Calculated properties

## perovskite barium zirconium sulfide
r²SCAN+rVV10 results
lattice thermal conductivity along the a axis at 300 K from the Boltzmann transport equation with r2SCAN: 1.97 W/(m·K)
b-axis lattice thermal conductivity at 300 K from the Boltzmann transport equation with r2SCAN: 2.11 W/(m·K)
lattice contribution to the c-axis thermal conductivity at 300 K from Boltzmann transport theory at the r2SCAN level: 1.84 W/(m·K)
r2SCAN BTE mean free path Λ_50 at 50% thermal conductivity accumulation at 300 K: 6.8 nm
directionally averaged lattice thermal conductivity κ_l at 300 K for a monoisotopic composition (Peierls–Boltzmann equation, r2SCAN): 1.99 W/(m·K)
τ_4ph⁻¹/τ_tot⁻¹ for heat-carrying modes (r2SCAN-BTE, T = 300 K): 9.0 %
expt.: thermal conductivity = 1.55 W/(m K) (295 K, time-domain thermoreflectance)

## vanadium sulfide VS3 [No. 11]
r²SCAN+rVV10 results
remark: without scattering by spins
lattice thermal conductivity along the a axis at 300 K from the Boltzmann transport equation with r2SCAN: 9.26 W/(m·K)
b-axis lattice thermal conductivity at 300 K from the Boltzmann transport equation with r2SCAN: 13.22 W/(m·K)
lattice contribution to the c-axis thermal conductivity at 300 K from Boltzmann transport theory at the r2SCAN level: 1.36 W/(m·K)
directionally averaged lattice thermal conductivity κ_l at 300 K for a monoisotopic composition (Peierls–Boltzmann equation, r2SCAN): 7.95 W/(m·K)
κ_L along the highest-κ direction at 300 K (r2SCAN, BTE): 13.22 W/(m·K)

## Cs2TlCuVTe4 [No. 33]
DFT-r2SCAN results
remark: without scattering by spins
lattice thermal conductivity along the a axis at 300 K from the Boltzmann transport equation with r2SCAN: 0.20 W/(m·K)
b-axis lattice thermal conductivity at 300 K from the Boltzmann transport equation with r2SCAN: 0.20 W/(m·K)
lattice contribution to the c-axis thermal conductivity at 300 K from Boltzmann transport theory at the r2SCAN level: 0.37 W/(m·K)
directionally averaged lattice thermal conductivity κ_l at 300 K for a monoisotopic composition (Peierls–Boltzmann equation, r2SCAN): 0.26 W/(m·K)
κ_L along the highest-κ direction at 300 K (r2SCAN, BTE): 0.37 W/(m·K)

## strontium gallium germanide Sr4Ga8Ge15 [No. 121]
r²SCAN+rVV10 results
lattice thermal conductivity along the a axis at 300 K from the Boltzmann transport equation with r2SCAN: 1.10 W/(m·K)
b-axis lattice thermal conductivity at 300 K from the Boltzmann transport equation with r2SCAN: 1.10 W/(m·K)
lattice contribution to the c-axis thermal conductivity at 300 K from Boltzmann transport theory at the r2SCAN level: 1.22 W/(m·K)
r2SCAN BTE mean free path Λ_50 at 50% thermal conductivity accumulation at 300 K: 19.1 nm
directionally averaged lattice thermal conductivity κ_l at 300 K for a monoisotopic composition (Peierls–Boltzmann equation, r2SCAN): 1.15 W/(m·K)
τ_4ph⁻¹/τ_tot⁻¹ for heat-carrying modes (r2SCAN-BTE, T = 300 K): 18.4 %
expt.: Sr4Ga8Ge15 (type-I clathrate, Pm-3n): thermal conductivity = 1 W/(m K) (298 K)

## Ca-Mg-Sn-Bi compound CaMg4SnBi2 [No. 38]
DFT-r2SCAN results
lattice thermal conductivity along the a axis at 300 K from the Boltzmann transport equation with r2SCAN: 1.77 W/(m·K)
b-axis lattice thermal conductivity at 300 K from the Boltzmann transport equation with r2SCAN: 2.37 W/(m·K)
lattice contribution to the c-axis thermal conductivity at 300 K from Boltzmann transport theory at the r2SCAN level: 1.10 W/(m·K)
r2SCAN BTE mean free path Λ_50 at 50% thermal conductivity accumulation at 300 K: 19.6 nm
directionally averaged lattice thermal conductivity κ_l at 300 K for a monoisotopic composition (Peierls–Boltzmann equation, r2SCAN): 1.77 W/(m·K)
τ_4ph⁻¹/τ_tot⁻¹ for heat-carrying modes (r2SCAN-BTE, T = 300 K): 9.5 %

## gallium aluminum nitride GaAlN2 [No. 33]
DFT-r2SCAN results
lattice thermal conductivity along the a axis at 300 K from the Boltzmann transport equation with r2SCAN: 107.32 W/(m·K)
b-axis lattice thermal conductivity at 300 K from the Boltzmann transport equation with r2SCAN: 105.80 W/(m·K)
lattice contribution to the c-axis thermal conductivity at 300 K from Boltzmann transport theory at the r2SCAN level: 109.90 W/(m·K)
r2SCAN BTE mean free path Λ_50 at 50% thermal conductivity accumulation at 300 K: 831.4 nm
directionally averaged lattice thermal conductivity κ_l at 300 K for a monoisotopic composition (Peierls–Boltzmann equation, r2SCAN): 112.07 W/(m·K)
τ_4ph⁻¹/τ_tot⁻¹ for heat-carrying modes (r2SCAN-BTE, T = 300 K): 2.0 %

## cesium lead germanide Cs2PbGe [No. 112]
DFT-r2SCAN results
lattice thermal conductivity along the a axis at 300 K from the Boltzmann transport equation with r2SCAN: 0.18 W/(m·K)
b-axis lattice thermal conductivity at 300 K from the Boltzmann transport equation with r2SCAN: 0.18 W/(m·K)
lattice contribution to the c-axis thermal conductivity at 300 K from Boltzmann transport theory at the r2SCAN level: 0.20 W/(m·K)
r2SCAN BTE mean free path Λ_50 at 50% thermal conductivity accumulation at 300 K: 19.3 nm
directionally averaged lattice thermal conductivity κ_l at 300 K for a monoisotopic composition (Peierls–Boltzmann equation, r2SCAN): 0.19 W/(m·K)
τ_4ph⁻¹/τ_tot⁻¹ for heat-carrying modes (r2SCAN-BTE, T = 300 K): 8.8 %

## ScSbO4 [No. 18]
DFT-r2SCAN results
lattice thermal conductivity along the a axis at 300 K from the Boltzmann transport equation with r2SCAN: 20.29 W/(m·K)
b-axis lattice thermal conductivity at 300 K from the Boltzmann transport equation with r2SCAN: 16.69 W/(m·K)
lattice contribution to the c-axis thermal conductivity at 300 K from Boltzmann transport theory at the r2SCAN level: 12.81 W/(m·K)
r2SCAN BTE mean free path Λ_50 at 50% thermal conductivity accumulation at 300 K: 70.3 nm
directionally averaged lattice thermal conductivity κ_l at 300 K for a monoisotopic composition (Peierls–Boltzmann equation, r2SCAN): 16.67 W/(m·K)
τ_4ph⁻¹/τ_tot⁻¹ for heat-carrying modes (r2SCAN-BTE, T = 300 K): 2.3 %

## magnesium platinum oxide Mg2Pt3O8 [No. 160]
DFT-r2SCAN results
lattice thermal conductivity along the a axis at 300 K from the Boltzmann transport equation with r2SCAN: 39.11 W/(m·K)
b-axis lattice thermal conductivity at 300 K from the Boltzmann transport equation with r2SCAN: 39.11 W/(m·K)
lattice contribution to the c-axis thermal conductivity at 300 K from Boltzmann transport theory at the r2SCAN level: 21.90 W/(m·K)
r2SCAN BTE mean free path Λ_50 at 50% thermal conductivity accumulation at 300 K: 202.2 nm
directionally averaged lattice thermal conductivity κ_l at 300 K for a monoisotopic composition (Peierls–Boltzmann equation, r2SCAN): 33.83 W/(m·K)
τ_4ph⁻¹/τ_tot⁻¹ for heat-carrying modes (r2SCAN-BTE, T = 300 K): 4.2 %

## PmCu2BS4 [I-42m]
DFT-r2SCAN results
lattice thermal conductivity along the a axis at 300 K from the Boltzmann transport equation with r2SCAN: 2.64 W/(m·K)
b-axis lattice thermal conductivity at 300 K from the Boltzmann transport equation with r2SCAN: 2.64 W/(m·K)
lattice contribution to the c-axis thermal conductivity at 300 K from Boltzmann transport theory at the r2SCAN level: 2.06 W/(m·K)
r2SCAN BTE mean free path Λ_50 at 50% thermal conductivity accumulation at 300 K: 43.1 nm
directionally averaged lattice thermal conductivity κ_l at 300 K for a monoisotopic composition (Peierls–Boltzmann equation, r2SCAN): 2.45 W/(m·K)
τ_4ph⁻¹/τ_tot⁻¹ for heat-carrying modes (r2SCAN-BTE, T = 300 K): 15.5 %

## monoclinic WO2 [P21/c]
DFT-r2SCAN results
remark: without scattering by electrons
lattice thermal conductivity along the a axis at 300 K from the Boltzmann transport equation with r2SCAN: 52.55 W/(m·K)
b-axis lattice thermal conductivity at 300 K from the Boltzmann transport equation with r2SCAN: 49.79 W/(m·K)
lattice contribution to the c-axis thermal conductivity at 300 K from Boltzmann transport theory at the r2SCAN level: 53.46 W/(m·K)
directionally averaged lattice thermal conductivity κ_l at 300 K for a monoisotopic composition (Peierls–Boltzmann equation, r2SCAN): 51.34 W/(m·K)
κ_L along the highest-κ direction at 300 K (r2SCAN, BTE): 54.97 W/(m·K)

## LaSn6Ru3IrTe6 [No. 146]
DFT-r2SCAN results
lattice thermal conductivity along the a axis at 300 K from the Boltzmann transport equation with r2SCAN: 1.68 W/(m·K)
b-axis lattice thermal conductivity at 300 K from the Boltzmann transport equation with r2SCAN: 1.68 W/(m·K)
lattice contribution to the c-axis thermal conductivity at 300 K from Boltzmann transport theory at the r2SCAN level: 1.86 W/(m·K)
r2SCAN BTE mean free path Λ_50 at 50% thermal conductivity accumulation at 300 K: 48.0 nm
directionally averaged lattice thermal conductivity κ_l at 300 K for a monoisotopic composition (Peierls–Boltzmann equation, r2SCAN): 1.77 W/(m·K)
τ_4ph⁻¹/τ_tot⁻¹ for heat-carrying modes (r2SCAN-BTE, T = 300 K): 7.0 %

## scheelite-type lutetium orthovanadate
DFT-r2SCAN results
lattice thermal conductivity along the a axis at 300 K from the Boltzmann transport equation with r2SCAN: 6.74 W/(m·K)
b-axis lattice thermal conductivity at 300 K from the Boltzmann transport equation with r2SCAN: 6.74 W/(m·K)
lattice contribution to the c-axis thermal conductivity at 300 K from Boltzmann transport theory at the r2SCAN level: 5.43 W/(m·K)
r2SCAN BTE mean free path Λ_50 at 50% thermal conductivity accumulation at 300 K: 34.3 nm
directionally averaged lattice thermal conductivity κ_l at 300 K for a monoisotopic composition (Peierls–Boltzmann equation, r2SCAN): 6.31 W/(m·K)
τ_4ph⁻¹/τ_tot⁻¹ for heat-carrying modes (r2SCAN-BTE, T = 300 K): 2.7 %
expt.: LuVO4 (I41/amd): thermal conductivity = 7.5 W/(m K) (single crystal, along a, undoped, approximate literature average); LuVO4 (zircon type, I41/amd): thermal conductivity = 9.77 W/(m K) (along c)

## Ga2MoO6 [P42/mnm]
DFT-r2SCAN results
lattice thermal conductivity along the a axis at 300 K from the Boltzmann transport equation with r2SCAN: 5.03 W/(m·K)
b-axis lattice thermal conductivity at 300 K from the Boltzmann transport equation with r2SCAN: 5.03 W/(m·K)
lattice contribution to the c-axis thermal conductivity at 300 K from Boltzmann transport theory at the r2SCAN level: 4.23 W/(m·K)
r2SCAN BTE mean free path Λ_50 at 50% thermal conductivity accumulation at 300 K: 6.4 nm
directionally averaged lattice thermal conductivity κ_l at 300 K for a monoisotopic composition (Peierls–Boltzmann equation, r2SCAN): 4.79 W/(m·K)
τ_4ph⁻¹/τ_tot⁻¹ for heat-carrying modes (r2SCAN-BTE, T = 300 K): 9.7 %

## AlF3 [Cmcm]
DFT-r2SCAN results
lattice thermal conductivity along the a axis at 300 K from the Boltzmann transport equation with r2SCAN: 10.07 W/(m·K)
b-axis lattice thermal conductivity at 300 K from the Boltzmann transport equation with r2SCAN: 8.71 W/(m·K)
lattice contribution to the c-axis thermal conductivity at 300 K from Boltzmann transport theory at the r2SCAN level: 13.40 W/(m·K)
r2SCAN BTE mean free path Λ_50 at 50% thermal conductivity accumulation at 300 K: 9.3 nm
directionally averaged lattice thermal conductivity κ_l at 300 K for a monoisotopic composition (Peierls–Boltzmann equation, r2SCAN): 10.73 W/(m·K)
τ_4ph⁻¹/τ_tot⁻¹ for heat-carrying modes (r2SCAN-BTE, T = 300 K): 9.0 %
expt.: AlF3 (phase not stated): thermal conductivity = 0.31 W/(m K) (cross-plane, 0.194-0.544 um film on sapphire)

## Mo2SiSe2S4 [No. 156]
r²SCAN+rVV10 results
lattice thermal conductivity along the a axis at 300 K from the Boltzmann transport equation with r2SCAN: 57.07 W/(m·K)
b-axis lattice thermal conductivity at 300 K from the Boltzmann transport equation with r2SCAN: 57.07 W/(m·K)
lattice contribution to the c-axis thermal conductivity at 300 K from Boltzmann transport theory at the r2SCAN level: 0.96 W/(m·K)
r2SCAN BTE mean free path Λ_50 at 50% thermal conductivity accumulation at 300 K: 114.8 nm
directionally averaged lattice thermal conductivity κ_l at 300 K for a monoisotopic composition (Peierls–Boltzmann equation, r2SCAN): 42.64 W/(m·K)
τ_4ph⁻¹/τ_tot⁻¹ for heat-carrying modes (r2SCAN-BTE, T = 300 K): 2.0 %

## magnesium boron nitride [No. 123]
DFT-r2SCAN results
lattice thermal conductivity along the a axis at 300 K from the Boltzmann transport equation with r2SCAN: 17.41 W/(m·K)
b-axis lattice thermal conductivity at 300 K from the Boltzmann transport equation with r2SCAN: 17.41 W/(m·K)
lattice contribution to the c-axis thermal conductivity at 300 K from Boltzmann transport theory at the r2SCAN level: 10.49 W/(m·K)
r2SCAN BTE mean free path Λ_50 at 50% thermal conductivity accumulation at 300 K: 14.0 nm
directionally averaged lattice thermal conductivity κ_l at 300 K for a monoisotopic composition (Peierls–Boltzmann equation, r2SCAN): 15.59 W/(m·K)
τ_4ph⁻¹/τ_tot⁻¹ for heat-carrying modes (r2SCAN-BTE, T = 300 K): 16.6 %

## MgBe2O3 [Pnma]
DFT-r2SCAN results
lattice thermal conductivity along the a axis at 300 K from the Boltzmann transport equation with r2SCAN: 31.53 W/(m·K)
b-axis lattice thermal conductivity at 300 K from the Boltzmann transport equation with r2SCAN: 34.46 W/(m·K)
lattice contribution to the c-axis thermal conductivity at 300 K from Boltzmann transport theory at the r2SCAN level: 35.46 W/(m·K)
r2SCAN BTE mean free path Λ_50 at 50% thermal conductivity accumulation at 300 K: 112.8 nm
directionally averaged lattice thermal conductivity κ_l at 300 K for a monoisotopic composition (Peierls–Boltzmann equation, r2SCAN): 34.86 W/(m·K)
τ_4ph⁻¹/τ_tot⁻¹ for heat-carrying modes (r2SCAN-BTE, T = 300 K): 2.4 %

## cesium vanadium nitride CsVN2 [No. 64]
DFT-r2SCAN results
lattice thermal conductivity along the a axis at 300 K from the Boltzmann transport equation with r2SCAN: 6.73 W/(m·K)
b-axis lattice thermal conductivity at 300 K from the Boltzmann transport equation with r2SCAN: 0.84 W/(m·K)
lattice contribution to the c-axis thermal conductivity at 300 K from Boltzmann transport theory at the r2SCAN level: 5.01 W/(m·K)
r2SCAN BTE mean free path Λ_50 at 50% thermal conductivity accumulation at 300 K: 5.9 nm
directionally averaged lattice thermal conductivity κ_l at 300 K for a monoisotopic composition (Peierls–Boltzmann equation, r2SCAN): 4.20 W/(m·K)
τ_4ph⁻¹/τ_tot⁻¹ for heat-carrying modes (r2SCAN-BTE, T = 300 K): 8.7 %

## calcium pyrotantalate [No. 227]
DFT-r2SCAN results
lattice thermal conductivity along the a axis at 300 K from the Boltzmann transport equation with r2SCAN: 3.25 W/(m·K)
b-axis lattice thermal conductivity at 300 K from the Boltzmann transport equation with r2SCAN: 3.25 W/(m·K)
lattice contribution to the c-axis thermal conductivity at 300 K from Boltzmann transport theory at the r2SCAN level: 3.25 W/(m·K)
r2SCAN BTE mean free path Λ_50 at 50% thermal conductivity accumulation at 300 K: 12.3 nm
directionally averaged lattice thermal conductivity κ_l at 300 K for a monoisotopic composition (Peierls–Boltzmann equation, r2SCAN): 3.27 W/(m·K)
τ_4ph⁻¹/τ_tot⁻¹ for heat-carrying modes (r2SCAN-BTE, T = 300 K): 18.5 %

## Cu2ZnSiSeS3 [No. 8]
DFT-r2SCAN results
lattice thermal conductivity along the a axis at 300 K from the Boltzmann transport equation with r2SCAN: 7.30 W/(m·K)
b-axis lattice thermal conductivity at 300 K from the Boltzmann transport equation with r2SCAN: 6.44 W/(m·K)
lattice contribution to the c-axis thermal conductivity at 300 K from Boltzmann transport theory at the r2SCAN level: 6.55 W/(m·K)
r2SCAN BTE mean free path Λ_50 at 50% thermal conductivity accumulation at 300 K: 156.6 nm
directionally averaged lattice thermal conductivity κ_l at 300 K for a monoisotopic composition (Peierls–Boltzmann equation, r2SCAN): 6.82 W/(m·K)
τ_4ph⁻¹/τ_tot⁻¹ for heat-carrying modes (r2SCAN-BTE, T = 300 K): 13.5 %

## potassium nickel fluoride KNiF5 [No. 4]
DFT-r2SCAN results
lattice thermal conductivity along the a axis at 300 K from the Boltzmann transport equation with r2SCAN: 0.73 W/(m·K)
b-axis lattice thermal conductivity at 300 K from the Boltzmann transport equation with r2SCAN: 1.39 W/(m·K)
lattice contribution to the c-axis thermal conductivity at 300 K from Boltzmann transport theory at the r2SCAN level: 0.94 W/(m·K)
r2SCAN BTE mean free path Λ_50 at 50% thermal conductivity accumulation at 300 K: 7.7 nm
directionally averaged lattice thermal conductivity κ_l at 300 K for a monoisotopic composition (Peierls–Boltzmann equation, r2SCAN): 1.04 W/(m·K)
τ_4ph⁻¹/τ_tot⁻¹ for heat-carrying modes (r2SCAN-BTE, T = 300 K): 16.0 %

## Pt16Sn16S15 [R3]
DFT-r2SCAN results
lattice thermal conductivity along the a axis at 300 K from the Boltzmann transport equation with r2SCAN: 5.02 W/(m·K)
b-axis lattice thermal conductivity at 300 K from the Boltzmann transport equation with r2SCAN: 5.02 W/(m·K)
lattice contribution to the c-axis thermal conductivity at 300 K from Boltzmann transport theory at the r2SCAN level: 6.38 W/(m·K)
r2SCAN BTE mean free path Λ_50 at 50% thermal conductivity accumulation at 300 K: 163.2 nm
directionally averaged lattice thermal conductivity κ_l at 300 K for a monoisotopic composition (Peierls–Boltzmann equation, r2SCAN): 5.54 W/(m·K)
τ_4ph⁻¹/τ_tot⁻¹ for heat-carrying modes (r2SCAN-BTE, T = 300 K): 2.9 %

## YTa2NbO6 [Ama2]
DFT-r2SCAN results
lattice thermal conductivity along the a axis at 300 K from the Boltzmann transport equation with r2SCAN: 9.08 W/(m·K)
b-axis lattice thermal conductivity at 300 K from the Boltzmann transport equation with r2SCAN: 28.76 W/(m·K)
lattice contribution to the c-axis thermal conductivity at 300 K from Boltzmann transport theory at the r2SCAN level: 29.34 W/(m·K)
r2SCAN BTE mean free path Λ_50 at 50% thermal conductivity accumulation at 300 K: 83.6 nm
directionally averaged lattice thermal conductivity κ_l at 300 K for a monoisotopic composition (Peierls–Boltzmann equation, r2SCAN): 22.42 W/(m·K)
τ_4ph⁻¹/τ_tot⁻¹ for heat-carrying modes (r2SCAN-BTE, T = 300 K): 3.2 %

## monoclinic As2Se3 [P21/c]
r²SCAN+rVV10 results
lattice thermal conductivity along the a axis at 300 K from the Boltzmann transport equation with r2SCAN: 1.75 W/(m·K)
b-axis lattice thermal conductivity at 300 K from the Boltzmann transport equation with r2SCAN: 0.69 W/(m·K)
lattice contribution to the c-axis thermal conductivity at 300 K from Boltzmann transport theory at the r2SCAN level: 3.19 W/(m·K)
r2SCAN BTE mean free path Λ_50 at 50% thermal conductivity accumulation at 300 K: 17.9 nm
directionally averaged lattice thermal conductivity κ_l at 300 K for a monoisotopic composition (Peierls–Boltzmann equation, r2SCAN): 1.93 W/(m·K)
τ_4ph⁻¹/τ_tot⁻¹ for heat-carrying modes (r2SCAN-BTE, T = 300 K): 9.0 %
expt.: As2Se3 (amorphous): thermal conductivity = 0.205 W/(m K); As2Se3 (phase not stated): thermal conductivity = 1.4 W/(m K) (polycrystal, 300 K, approximate value)

## CsRbCdSiSe4 [No. 15]
r²SCAN+rVV10 results
lattice thermal conductivity along the a axis at 300 K from the Boltzmann transport equation with r2SCAN: 0.41 W/(m·K)
b-axis lattice thermal conductivity at 300 K from the Boltzmann transport equation with r2SCAN: 0.41 W/(m·K)
lattice contribution to the c-axis thermal conductivity at 300 K from Boltzmann transport theory at the r2SCAN level: 0.28 W/(m·K)
r2SCAN BTE mean free path Λ_50 at 50% thermal conductivity accumulation at 300 K: 23.0 nm
directionally averaged lattice thermal conductivity κ_l at 300 K for a monoisotopic composition (Peierls–Boltzmann equation, r2SCAN): 0.37 W/(m·K)
τ_4ph⁻¹/τ_tot⁻¹ for heat-carrying modes (r2SCAN-BTE, T = 300 K): 14.5 %

## CuZn2Au3Si2Te8 [No. 3]
DFT-r2SCAN results
lattice thermal conductivity along the a axis at 300 K from the Boltzmann transport equation with r2SCAN: 0.34 W/(m·K)
b-axis lattice thermal conductivity at 300 K from the Boltzmann transport equation with r2SCAN: 0.95 W/(m·K)
lattice contribution to the c-axis thermal conductivity at 300 K from Boltzmann transport theory at the r2SCAN level: 0.53 W/(m·K)
r2SCAN BTE mean free path Λ_50 at 50% thermal conductivity accumulation at 300 K: 11.5 nm
directionally averaged lattice thermal conductivity κ_l at 300 K for a monoisotopic composition (Peierls–Boltzmann equation, r2SCAN): 0.61 W/(m·K)
τ_4ph⁻¹/τ_tot⁻¹ for heat-carrying modes (r2SCAN-BTE, T = 300 K): 13.3 %

## Cd2Sn2As3P [No. 5]
r²SCAN+rVV10 results
lattice thermal conductivity along the a axis at 300 K from the Boltzmann transport equation with r2SCAN: 8.61 W/(m·K)
b-axis lattice thermal conductivity at 300 K from the Boltzmann transport equation with r2SCAN: 8.38 W/(m·K)
lattice contribution to the c-axis thermal conductivity at 300 K from Boltzmann transport theory at the r2SCAN level: 7.95 W/(m·K)
r2SCAN BTE mean free path Λ_50 at 50% thermal conductivity accumulation at 300 K: 246.3 nm
directionally averaged lattice thermal conductivity κ_l at 300 K for a monoisotopic composition (Peierls–Boltzmann equation, r2SCAN): 8.44 W/(m·K)
τ_4ph⁻¹/τ_tot⁻¹ for heat-carrying modes (r2SCAN-BTE, T = 300 K): 19.0 %

## CsAgIn2Te4 [C2/c]
r²SCAN+rVV10 results
lattice thermal conductivity along the a axis at 300 K from the Boltzmann transport equation with r2SCAN: 0.43 W/(m·K)
b-axis lattice thermal conductivity at 300 K from the Boltzmann transport equation with r2SCAN: 0.37 W/(m·K)
lattice contribution to the c-axis thermal conductivity at 300 K from Boltzmann transport theory at the r2SCAN level: 0.25 W/(m·K)
r2SCAN BTE mean free path Λ_50 at 50% thermal conductivity accumulation at 300 K: 14.9 nm
directionally averaged lattice thermal conductivity κ_l at 300 K for a monoisotopic composition (Peierls–Boltzmann equation, r2SCAN): 0.35 W/(m·K)
τ_4ph⁻¹/τ_tot⁻¹ for heat-carrying modes (r2SCAN-BTE, T = 300 K): 22.4 %

## Al2SeO6 [P-31m]
DFT-r2SCAN results
lattice thermal conductivity along the a axis at 300 K from the Boltzmann transport equation with r2SCAN: 31.25 W/(m·K)
b-axis lattice thermal conductivity at 300 K from the Boltzmann transport equation with r2SCAN: 31.25 W/(m·K)
lattice contribution to the c-axis thermal conductivity at 300 K from Boltzmann transport theory at the r2SCAN level: 43.04 W/(m·K)
r2SCAN BTE mean free path Λ_50 at 50% thermal conductivity accumulation at 300 K: 46.5 nm
directionally averaged lattice thermal conductivity κ_l at 300 K for a monoisotopic composition (Peierls–Boltzmann equation, r2SCAN): 35.99 W/(m·K)
τ_4ph⁻¹/τ_tot⁻¹ for heat-carrying modes (r2SCAN-BTE, T = 300 K): 2.1 %

## Ag2InGaTe2Se2 [No. 7]
DFT-r2SCAN results
lattice thermal conductivity along the a axis at 300 K from the Boltzmann transport equation with r2SCAN: 1.04 W/(m·K)
b-axis lattice thermal conductivity at 300 K from the Boltzmann transport equation with r2SCAN: 0.97 W/(m·K)
lattice contribution to the c-axis thermal conductivity at 300 K from Boltzmann transport theory at the r2SCAN level: 0.92 W/(m·K)
r2SCAN BTE mean free path Λ_50 at 50% thermal conductivity accumulation at 300 K: 75.3 nm
directionally averaged lattice thermal conductivity κ_l at 300 K for a monoisotopic composition (Peierls–Boltzmann equation, r2SCAN): 0.98 W/(m·K)
τ_4ph⁻¹/τ_tot⁻¹ for heat-carrying modes (r2SCAN-BTE, T = 300 K): 27.2 %

## Zn2Sn2AsP3 [C2]
DFT-r2SCAN results
lattice thermal conductivity along the a axis at 300 K from the Boltzmann transport equation with r2SCAN: 26.08 W/(m·K)
b-axis lattice thermal conductivity at 300 K from the Boltzmann transport equation with r2SCAN: 24.44 W/(m·K)
lattice contribution to the c-axis thermal conductivity at 300 K from Boltzmann transport theory at the r2SCAN level: 25.60 W/(m·K)
r2SCAN BTE mean free path Λ_50 at 50% thermal conductivity accumulation at 300 K: 502.6 nm
directionally averaged lattice thermal conductivity κ_l at 300 K for a monoisotopic composition (Peierls–Boltzmann equation, r2SCAN): 27.13 W/(m·K)
τ_4ph⁻¹/τ_tot⁻¹ for heat-carrying modes (r2SCAN-BTE, T = 300 K): 10.0 %
expt.: ZnSnP1.5As0.5 (alloy, I-42d): thermal conductivity = 2.2 W/(m K) (300 K, flash thermal diffusivity)